Computed values

Within PBE+SOC, LiBr in P63/mmc (-2% isotropic strain within the (10-10) plane) is found to have a volume of 21 Å³/atom. As measured, unstrained LiBr (Fm-3m) has a volume of 20.81 Å³/atom (diffraction).
LiAgO in P4/mmm (2.5 GPa) was studied in r2SCAN (remark: doubtful), where its lowest optical phonon at the zone centre (negative if imaginary) equals 85.90 cm⁻¹.
Within PET-OMAD-S (machine-learned potential), CuPt-ordered GaAlAs2 in R3m is found to have a volume of 23 Å³/atom.
Within PBE, Ag8SeS3 in Pm-3m (remark: doubtful) is found to have a shear modulus (Hill average) of 7.43 GPa, a Young's modulus (Hill average) of 21.44 GPa, an elastic constant C11 of 67.12 GPa, an elastic constant C12 of 60.60 GPa, an elastic constant C44 of 12.77 GPa and a Poisson's ratio (Hill average) of 0.443.
TiHfCo4Si4 in Cmmm was studied in PBEsol, where its density of states within about 0.2 eV of the Fermi level equals 0.550 states/eV per atom.
TbHoCoGe2 in C2/m was studied in PBE, where its volume equals 20 Å³/atom.
Within HSE06@PBE, TaBiBa2O6 in Pmm2 (at the lattice parameters of Pb2BiTaO6) is found to have a calculated band gap of 2.8 eV. When TaBiBa2O6 (R-3) is measured, the band gap is 3.2 eV (film, 40 nm, optical absorption).
Within r2SCAN, NbMoPt2 in Pm (-1% biaxial strain in the (001) plane) is found to have a longest distance from Nb to its first shell of neighbours of 2.962 Å and a strain normal to the (001) plane of 1.132 %.
Within LDA, VTaO5 in Cm is found to have a calculated band gap of 1.6 eV.
GaBeCo2 in Fm-3m (at the lattice parameters of Co2MnGa) was studied in LDA, where its net magnetic moment equals 0.0 μB/atom.
Within PBE, SnSi5C6 in P3m1 is found to have a lattice constant a of 3.177 Å, a lattice constant c of 15.68 Å, a density of 4.014 g/cm³, a mean distance to the nearest neighbour of 1.908 Å, a shortest distance from C to its first shell of neighbours of 1.850 Å and a longest distance from C to its first shell of neighbours of 2.060 Å.
Within PBE, CoFeMn2 in P4mm (-1.5% isotropic strain within the (110) plane) is found to have a density of states within about 0.2 eV of the Fermi level of 0.994 states/eV per atom, a mean Fermi velocity of 1.869 10⁵ m/s, a spin polarisation near the Fermi level of 54.94 %, a largest spin moment on one atom of 2.548 μB, an energy relative to the unstrained cell of 6.414 meV/atom and a mean in-plane stress, positive in tension of -5.947 GPa.
Within PBEsol, BiCdS2Cl in Pnma (-2% isotropic strain within the (100) plane) is found to have a lattice constant a of 9.615 Å, a lattice constant b of 3.875 Å, a lattice constant c of 12.27 Å, a density of 6.116 g/cm³, a mean distance to the nearest neighbour of 2.610 Å and a shortest distance from Cl to its first shell of neighbours of 2.650 Å. Experiment gives BiCdS2Cl (Pnma) a = 9.541 Å (293.15 K, X-ray diffraction, on the paper's own axes).
Within PBE+D3(BJ), MoWS2Se2 in P-6m2 (-3% isotropic strain within the (0001) plane) is found to have a lattice constant a of 3.115 Å, a lattice constant c of 12.59 Å, a density of 7.877 g/cm³, a mean distance to the nearest neighbour of 2.450 Å, a shortest distance from Se to its first shell of neighbours of 2.501 Å and a longest distance from Se to its first shell of neighbours of 2.501 Å.
AlB7N8 in Pmm2 was studied in GFN1-xTB (tight binding) (remark: doubtful: it relaxed to a cell whose proportions differ from the given one's by over 8%), where its volume equals 11 Å³/atom.
Within LDA, MgCd2ZnTe4 in Cm (+1.5% shear strain between [100] and [010]) is found to have a mean electron effective mass of 0.09 m_e.
GaBNP in Pm was studied in PBE, where its density equals 4.267 g/cm³, its mean distance to the nearest neighbour equals 1.781 Å, its lattice constant a equals 5.377 Å, its lattice constant b equals 3.237 Å, its lattice constant c equals 5.613 Å and its β of the conventional cell equals 90.38 °.
An atomically thin sheet of SnSe (-0.75% equibiaxial in-plane strain) was studied in PBE, where its energy relative to the unstrained cell equals 1.240 meV/atom and its mean in-plane stress, positive in tension equals -0.569 N/m.
Within PBEsol, ordered KCl0.8I0.2 in R-3m is found to have an elastic Debye temperature of 204.1 K.
Within SevenNet-l3i5+D3(BJ) (machine-learned potential), NiPtHf2Ge2 in P-4m2 is found to have a lowest optical phonon at the zone centre (negative if imaginary) of 88.46 cm⁻¹.
Zn6CdSe3Te4 in R3m was studied in r2SCAN, where its lattice constant a equals 4.228 Å, its lattice constant c equals 72.86 Å, its density equals 5.529 g/cm³ and its mean distance to the nearest neighbour equals 2.552 Å.
Within PBE0@PBE, LuLaO2S in P3m1 is found to have a calculated smallest direct gap of 5.012 eV.
Ga5AlAs5Bi in P3m1 was studied in MACE-MPA-0 (machine-learned potential), where its shear modulus (Hill average) equals 25.40 GPa, its Young's modulus (Hill average) equals 66.43 GPa, its elastic constant C11 equals 92.29 GPa, its elastic constant C12 equals 44.53 GPa, its elastic constant C13 equals 32.77 GPa and its elastic constant C33 equals 114.0 GPa.
Within GW (G0W0@PBE), PtSnS4 in P2/m (+1% biaxial strain parallel to (100), zero out-of-plane strain) is found to have a calculated smallest direct gap of 1.695 eV.
Ga2EuB2O7 in Cmcm was studied in PBE+U, where its net magnetic moment equals 0.6 μB/atom.
alpha-PbO2-type SnO2 in Pbcn was studied in PET-MAD-S 1.6 (machine-learned potential), where its volume equals 12 Å³/atom. In the lab, SnO2 (P42/mnm) shows a volume of 11.91 Å³/atom (diffraction).
Within PBEsol, IrTaO4 in P21/c (20 GPa) is found to have a volume of 10 Å³/atom.
L12 ScPd3 in Pm-3m was studied in PET-OMat-S (machine-learned potential), where its longitudinal speed of sound in a polycrystal equals 4.725 km/s, its transverse speed of sound in a polycrystal equals 2.343 km/s and its elastic Debye temperature equals 310.2 K.
Within PET-MAD-S 1.6 (machine-learned potential), ordered Zr0.25Hf0.75Si in Pm (remark: without LO-TO splitting) is found to have a highest zone-center phonon frequency of 409 cm-1.
CrO3 in Ama2 (+1.5% uniaxial strain along [001], other dimensions held) was studied in PBE+D3(BJ), where its energy relative to the unstrained cell equals -0.060 meV/atom and its uniaxial stress, positive in tension equals 0.328 GPa.
Within PBE, an atomically thin sheet of ordered Mg0.5Cd0.5Cl2 (at the lattice parameters of MgZnCl4) is found to have an ionization energy of 7.8 eV.
Within r2SCAN, AlMoTiC in P-3m1 (2 GPa) is found to have a density of states within about 0.2 eV of the Fermi level of 0.292 states/eV per atom.